Compound & Space group & Case & Theory & Remark & Result & experiment \\
\hline
trigonal BaCaSiO₄ & P3, #143 & - & PBEsol ΔSCF, scaled to measurement & in a strongly distorted host & estimated lowest 4f→5d absorption energy of Ce³⁺ 3.28 eV & - \\
trigonal ordered Ba₀.₅Ca₀.₅ThO₃ & P3̄m1, #164 & - & r²SCAN & - & magnetic moment 0.00 Bohr magnetons per atom & - \\
monoclinic ZnWO₄ & P2/c, #13 & - & r²SCAN & - & bulk modulus B 161 GPa & bulk modulus = 145 GPa (wolframite) \\
trigonal YGaTe & P3̄m1, #164 & - & r2SCAN+rVV10 & - & cell volume per atom 28.5 Å³ per atom & - \\
Sc2HfN & P3m1 & - & r²SCAN & the magnetic order is undecided & maximum local magnetic moment 0.48 Bohr magnetons; μ_0M 0.08 T; magnitude of the spin polarization at the Fermi level 9 %; E(lowest non-FM order) − E(FM) 8.4 meV per magnetic atom & - \\
rhombohedral KHf₂V₃O₁₂ & R3̄c, #167 & - & r²SCAN & - & magnetic moment 0.00 Bohr magnetons per atom & - \\
Bi2CoO4 & P-421c & - & r2SCAN+U & - & calculated minimum direct band gap 2.08 eV & - \\
trigonal K₄Pd₃S₂ & P3̄m1, #164 & - & HSE06 & - & calculated minimum direct band gap 0.34 eV & - \\
Li2CuSbSe4 & I-42m & - & GGA-PBEsol & - & rigidity modulus 13 GPa; tensile modulus 35 GPa & - \\
monoclinic TlLa₂AlTa₂O₁₀ & C2/c, #15 & - & r²SCAN & - & D_calc 7.76 g/cm3; cohesion energy 6.82 eV atom⁻¹ & - \\
rhombohedral Sc₄Ti₃WN₈ & R3̄m, #166 & (011̄2) slab, sites: 2 & RPA, on RPBE's structures & - & E_ads^RPA(CO) -1.08 eV & - \\
triclinic NaFeB₂O₅ & P1̄, #2 & - & r²SCAN & - & bulk modulus B 105 GPa & - \\
K2TiO3 & Cmcm & - & HSE06 & - & calculated minimum direct band gap 5.18 eV & - \\
Ti2BiO & Immm & - & r²SCAN & - & crystal elongation from the Wulff construction 1.34; Wulff area ratio A_{hkl}/A_total for the dominant form 83 % & - \\
orthorhombic Ca₂NiSi₃ & Fddd, #70 & - & r²SCAN & - & formation energy -0.60 eV atom⁻¹ & - \\
CaMg15Ge16AsN31 & P1 & - & r²SCAN & - & rigidity modulus 85 GPa; tensile modulus 216 GPa & - \\
trigonal Ni₄Ta₂O₉ & P3̄c1, #165 & - & r2SCAN+U & - & formation energy -2.15 eV atom⁻¹ & - \\
Y2ScAlO6 & P21/c & - & HSE06 & - & calculated minimum direct band gap 6.50 eV; calculated SOC-corrected band gap 6.33 eV; D_calc 5.15 g/cm3; formation energy with respect to competing phases 43 meV atom⁻¹ & - \\
cubic IrCu & Fd3̄m, #227 & (111) slab & r²SCAN & - & H₂O adsorption energy using the regularized-restored SCAN (r²SCAN) functional -0.62 eV & - \\
tetragonal BaHfP₂ & I4̄2d, #122 & - & r²SCAN & - & magnetic moment 0.00 Bohr magnetons per atom & - \\
CsRbSc6Hf4N12 & P2/m & - & r²SCAN & - & magnetic moment 0.00 Bohr magnetons per atom & - \\
tetragonal CeAl₄ & I4/mmm, #139 & - & GGA-PBEsol & the magnetic order is undecided & maximum local magnetic moment 0.59 Bohr magnetons; μ_0M 0.00 T; magnitude of the spin polarization at the Fermi level 0.00 %; E(lowest non-FM order) − E(FM) -2 meV per magnetic atom & - \\
HfTaTe & P4/nmm & (001) surface & r2SCAN+rVV10 & - & surface formation energy 0.24 J m-2 & - \\
rhombohedral RbLi₂Te & R3m, #160 & - & r2SCAN+rVV10 & - & bulk modulus B 14 GPa & - \\